DFT-r2SCAN predicts that B1 TaC ([001] axis strained uniaxially by +3%) has an average volume per atom of 11.4 Å³ per atom. Experiment gives unstrained TaC (Fm-3m) a volume of 11.04 Å³/atom (diffraction). PBE+D3(BJ) gives Pb2 S6 Ti1 (space group P3̄m1) (ε_biax = -0.75% in the (0001) plane) an average volume per atom of 21.8 Å³ per atom.